The point defect V_Al× in Rh₃CuAl₂ (P4/mmm, No. 123) (cell size N_atoms = 24) was studied in BEEF-vdW, where its mean density of states in a window of roughly ±0.4 eV centred on E_F equals 0.766 states/eV per atom.
Within r2SCAN+D4, a neutral Al vacancy (site 2 of 3) in InAl3B2P6 (P1) (24-atom cell) (remark: doubtful: the cell, or its vacuum, may be too small for this result) is found to have a theoretical widest band gap in the vicinity of the Fermi level of 0.964 eV.
The point defect In_Ga× (site 2 of 3) in InGa₂As₃ (P4̄m2, No. 115) (cell size N_atoms = 24) was studied in DFT (r2SCAN), where its mean outward relaxation of the nearest neighbours around the defect equals 0.127 Å and its maximum host-atom displacement Δr_max equals 0.129 Å.
Within SevenNet-0 (machine-learned potential), Hf6MnVN2 (Amm2) is found to have a mean atomic volume of 16 Å3/atom.
The point defect V_Hf× in HfSb₂ (P4/nmm, No. 129) (cell size N_atoms = 24) was studied in DFT-PBEsol, where its mean density of states in a window of roughly ±0.4 eV centred on E_F equals 0.444 states/eV per atom.
Within DFT (r2SCAN), Cu10Al3ZnGa2 (Amm2) (remark: doubtful: it includes the strain energy of another functional's geometry) is found to have a ΔH_mix relative to Cu₅Zn₂Ga (I4/mmm) and Cu₅Al₂Ga (I4/mmm) of -4.438 meV atom⁻¹.
Within PET-OMAD-S (machine-learned potential), a (112̄0) slab of CaNiO₃ (R3̄c, No. 167) (t_film = 5.3 Å) is found to have a surface energy γ of 0.9 J m-2.
Within DFT (LDA), CdHg₂Mg₂S₄Se (Imm2, No. 44) is found to have a mean density of states in a window of roughly ±0.4 eV centred on E_F of 0.232 states/eV per atom.
A (101) slab of Y₅PtZn₄ (P4/mmm, No. 123) (t_film = 3.5 Å) was studied in DFT (r2SCAN), where its surface energy γ equals 1.4 J m-2.
A neutral V-on-P antisite in V5B2P (I4/mcm) (32-atom cell) was studied in hybrid DFT (HSE06), where its mean density of states in a window of roughly ±0.4 eV centred on E_F equals 0.307 states/eV per atom.
Within vdW-DF3-opt2, the point defect Ti_Sc (site 3 of 4) in YSc₇N₈ (Pmmm, No. 47) (1 out of 14) is found to have a theoretical highest occupied to lowest unoccupied eigenvalue gap of 0.000 eV.
Within HSE12, a (112̄0) slab of Au₄In₂Sb (R3̄m, No. 166) (t_film = 7.2 Å) is found to have a theoretical energy gap of 0.0 eV.
Within hybrid DFT (HSE06), a (001) slab of SnS (P4/nmm, No. 129) (t_film = 23.0 Å) (remark: doubtful: it includes the strain energy of another functional's geometry) is found to have a surface energy γ of -0.1 J m-2.
A vanadium-for-W substitution in CaWO₄ (C2/c, No. 15) (1 out of 4) was studied in r2SCANh, where its theoretical widest band gap in the vicinity of the Fermi level equals 3.953 eV, its theoretical highest occupied to lowest unoccupied eigenvalue gap equals 0.000 eV, its net spin magnetisation per cell equals 1 Bohr magnetons and its maximum site-projected spin moment equals 0.246 Bohr magnetons.
Within BEEF-vdW, the point defect Ni_Pt× in CaNiPt₃O₈ (R3̄m, No. 166) (26-atom simulation cell, with respect to the elemental phases) (remark: doubtful: it includes the strain energy of another functional's geometry) is found to have a defect formation energy of -0.8 eV.
Within DFT (r2SCAN), Os substituting for Ru in CaNi2RuO6 (R3) (1 in 4) is found to have a lattice parameter a of 5.178 Å, a unit-cell edge length c of 14.04 Å, an average distance from the dopant site to its 6 nearest neighbors of 1.924 Å and a volume change per atom of 1.056 %.
The (010) surface of La2AgF8 (C2/m) (16.9 Å film) was studied in SevenNet-l3i5 (machine-learned potential), where its surface energy γ equals 0.4 J m-2.
Within r2SCAN+D4, the point defect O_F (site 1 of 3) in CuZnF₅ (C2/c, No. 15) (1 out of 20) (remark: not the ground state; doubtful: it includes the strain energy of another functional's geometry) is found to have a substitution energy E_sub of 2.7 eV.
A (110) slab of LaY₂Cu (P4/mmm, No. 123) (t_film = 7.4 Å) was studied in DFT-PBEsol, where its E_vac − E_F equals 3.1 eV.
A (112̄0) slab of Y₂NiZnO₆ (R3̄, No. 148) (t_film = 8.1 Å) was studied in CHGNet 0.3.0 (machine-learned potential), where its surface energy γ equals 0.6 J m-2.
A neutral Ni-on-Mg antisite in MgNi4As2 (P42/mnm) (28-atom cell) was studied in v2-sregTM, where its mean density of states in a window of roughly ±0.4 eV centred on E_F equals 0.631 states/eV per atom.
AgCd₂AlS₄ (I4̄2m, No. 121) was studied in HSE03, where its CBM effective mass equals 0.21 m_e.
The point defect O_N (site 3 of 3) in B₃N₂P (C222, No. 21) (1 out of 8) was studied in DFT-PBEsol, where its net spin magnetisation per cell equals 1 Bohr magnetons and its maximum site-projected spin moment equals 0.116 Bohr magnetons.
K2NaP (Cmcm) was studied in MS1, where its mean atomic volume equals 31 Å3/atom.
Within DFT (r2SCAN), the point defect Se_S in Sc₂InS₄ (I4₁/amd, No. 141) (1 out of 16) is found to have a mean density of states in a window of roughly ±0.4 eV centred on E_F of 0.384 states/eV per atom.
Within TASK, Y₂PdAg (Fm3̄m, No. 225) is found to have a mean density of states in a window of roughly ±0.4 eV centred on E_F of 0.577 states/eV per atom.
BaCu₂O₂ (I4₁/amd, No. 141) was studied in DFT-PBEsol, where its mean atomic volume equals 16 Å3/atom. Experiment gives BaCu2O2 (I41/amd) a volume of 16.48 Å³/atom (diffraction).
The point defect S_Mo× (next to 2 Se and 4 Te) in Mo₄SSe₄Te₃ (Cm, No. 8) (cell size N_atoms = 24) was studied in hybrid DFT (HSE06), where its theoretical highest occupied to lowest unoccupied eigenvalue gap equals 0.000 eV.
Lu substituting for Ca in CaAl4O7 (C2/c) (1 in 4) was studied in DFT (r2SCAN), where its theoretical widest band gap in the vicinity of the Fermi level equals 4.660 eV and its theoretical highest occupied to lowest unoccupied eigenvalue gap equals 0.000 eV.
The (0001) surface of La2Pd6B (P-3m1) (10.6 Å film) was studied in HSE12s, where its mean density of states in a window of roughly ±0.2 eV centred on E_F equals 0.234 states/eV per atom.
Within r2SCAN+D4, Bi₅SbTe₈S (Cm, No. 8) is found to have a theoretical energy gap of 0.8 eV.
Within DFT-PBEsol, Fe₅Co₃PtNi (P4mm, No. 99) is found to have a mean atomic volume of 11 Å3/atom.